Crystal & Symmetry & System & Method & Remark & Result & experiment \\
\hline
Co1 Ni1 Si3 Ti1 & R3m & (0001) plane strained biaxially by +1% & PET-OMat-S (machine-learned potential) & - & volume 14 Å³ per atom & - \\
Sn3Ge3Si6N16 & P1 & - & DFT-r2SCAN & doubtful & hole mass (harmonic mean over directions) 1.746 m_e & - \\
Al3 B1 P3 Sb1 & P3m1 & constrained to the Ga3BP3Sb lattice & DFT-PBEsol & - & mean distance to the nearest neighbour 2.297 Å; mean distance from the Al site to its 4 nearest neighbours 2.382 Å & - \\
Pt1 S4 Zr1 & P2/m & (100) in-plane biaxial strain of +1.5%, no out-of-plane cell relaxation & vdW-DF2 & - & hole mass (harmonic mean over directions) 0.703 m_e & - \\
Co2 Mn3 Ni1 & P4/mmm & - & DFT-PBE & - & volume 12 Å³ per atom & - \\
N5 V3 Zr2 & R-3m & - & DFT-PBE & - & density of states within about 0.2 eV of the Fermi level 0.721 states/eV per atom; spin polarisation near the Fermi level 5.23 % & - \\
In5Cl9 & R-3c & +2.4% biaxial strain in the (0001) plane & DFT-PBEsol & - & strain normal to the (0001) plane -0.891 % & - \\
O4 Ta1 Y1 & I4_1md & - & DFT-PBE & - & hole mass (harmonic mean over directions) 2.163 m_e; shear modulus (Hill average) 67.19 GPa; Young's modulus (Hill average) 178.8 GPa; elastic constant C11 368.3 GPa; elastic constant C12 18.10 GPa & O4 Ta1 Y1 (P2/c): Young's modulus = 182 GPa (film, nanoindentation) \\